Simulation summary

compound & symmetry & case & method & remark & volume [Å³/atom] & experiment \\
\hline
C11H24Cl6Ga2Te2 & P-1 & - & r2SCAN+D4 & - & 13.1 & - \\
NiAg₂Cu₄ & R3m & at 15 GPa & EAM (force field) & - & 12.2 & - \\
GeSnO₄ & C2 & - & r2SCAN & - & 18.8 & - \\
HgPb4Se4Te & I4mm & - & PBEsol & - & 28.5 & - \\
GaBr₂I & C2/m & at 4 GPa & rev-vdW-DF2 & - & 29.8 & - \\
NbPtCu₄ & F4̄3m & +1.2% biaxial strain in the (001) plane & SG4 & - & 12.9 & - \\
AlBrI2 & P-1 & - & HSE06+D3 & - & 42.9 & - \\
Si₅CSn₄ & R3m & - & PBEsol & - & 23.3 & - \\
Ti₂Pd₂Co₂ZnAl & P4̄m2 & - & r2SCAN+rVV10 & - & 13.3 & - \\
CaLa₂CoBi & Imma & +1% biaxial strain in the (001) plane & r2SCAN & - & 29.8 & - \\
Pd₂Ni₃B₂ & C2/m & - & PBEsol & - & 10.1 & - \\
YCu₂AlGa & I4mm & at 5 GPa & vdW-DF2 & - & 17.6 & - \\
C₈H₆N₂O₂S₄ & P1̄ & at 6 GPa & r2SCAN+D3(BJ) & - & 9.8 & C8H6N2O2S4 (P-1) at ambient pressure: volume = 12.81 Å³/atom (298 K, diffraction) \\
Cr4CP3 & C2 & at 4 GPa & PET-MAD-S 1.6 (machine-learned potential) & - & 10.6 & - \\
Pb₄CdTe₅ & I4/mmm & -2% biaxial strain in the (001) plane & PBEsol & - & 31.0 & - \\
Cu₂InBSe₄ & Ama2 & - & PBEsol & doubtful: it relaxed to a cell whose proportions differ from the given one's by over 8% & 20.2 & - \\